Calculated properties

Formula	Space group	System	lab value	Functional	Remark	Result
ordered GaTe0.5Se0.5	P63mc, No. 186	S at the Se position, site fraction 1/8	GaTe0.5Se0.5 (alloy, monoclinic, C2/m): band gap 1.8 eV (nanostructure, photoluminescence)	HSE06@PBE	-	calculated largest gap near EF 1.102 eV; calculated energy of the lowest unoccupied state relative to the highest occupied state 1.102 eV
SnPtS2Se2	P2/m	sheet, 1 layer	-	HSE06@PBE	-	conduction band minimum below the vacuum level 4.54 eV
ordered Hf0.5Ti0.5O2	-	(100) thin film, t ≈ 8 Å, outermost O atoms replaced with S	-	PBE	-	ionization potential 7.28 eV
CoNi2Si6	Immm, No. 71	(001)-oriented surface, 5.7 Å thick	-	PET-OMat-S (machine-learned potential)	-	surface energy γ 1.40 J/m^2
ordered Sn0.25Ge0.75S	-	two-dimensional structure	-	PBEsol	-	mixing energy relative to isostructural GeS and SnS sheets 7.846 meV/atom
ZnCdS2	P-4m2	-	-	Stillinger-Weber (force field)	-	mean atomic volume 22.2 Å3/atom
Ge3H	-	two-dimensional structure, Cl-terminated in place of the outermost H	-	r²SCAN	-	calculated Eg 0.62 eV
glaserite-type K1.5Na0.5SeO4	P-3m1, No. 164	-	-	LDA	doubtful: it includes the strain energy of another functional's geometry	formation energy per atom -1.63 eV atom⁻¹